DFT results

MgGa₂HfO₆ (No. 146) by r²SCAN+D3(BJ)-ATM => CBM effective mass 0.38 m_0
BeO (No. 216), -1% biaxial strain in the (110) plane by DD-RSH-CAM => calculated minimum direct energy gap 11.79 eV; vs measured: unstrained BeO (wurtzite, P63mc): band gap 10.6 eV
NiAu₂Zn (No. 123) by vdW-DF-C09 => average volume per atom 14.6 Å^3/atom
Sc2CrAuC (P4/mmm), at 4 GPa by r²SCAN => lowest optical-branch frequency at the BZ center (negative for an imaginary mode) 81.84 cm⁻¹
ordered Mg₀.₂₅Cd₀.₅Zn₀.₂₅Te (No. 25) by B1WC (remark: doubtful: it includes the strain energy of another functional's geometry) => mixing energy relative to Cd₃ZnTe₄ and Mg₃ZnTe₄ in the Pmm2 structure -0.869 meV atom⁻¹
Zn₂HgGe₃As₆ (No. 5) by WC => density of electronic states g(E) within roughly 0.4 eV on either side of the Fermi level 0.148 states/eV per atom
La₃Sn (No. 139) by GGA-PBEsol => density of electronic states g(E) within roughly 0.2 eV on either side of the Fermi level 1.266 states/eV per atom, mean Fermi velocity ⟨vF⟩ 3.738 10⁵ m/s, Hill shear modulus 24.66 GPa, E_Hill 62.93 GPa, single-crystal elastic constant C11 71.55 GPa, single-crystal elastic constant C12 51.27 GPa
AlBr₂I (No. 2), at 2 GPa by rVV10 => average volume per atom 30.9 Å^3/atom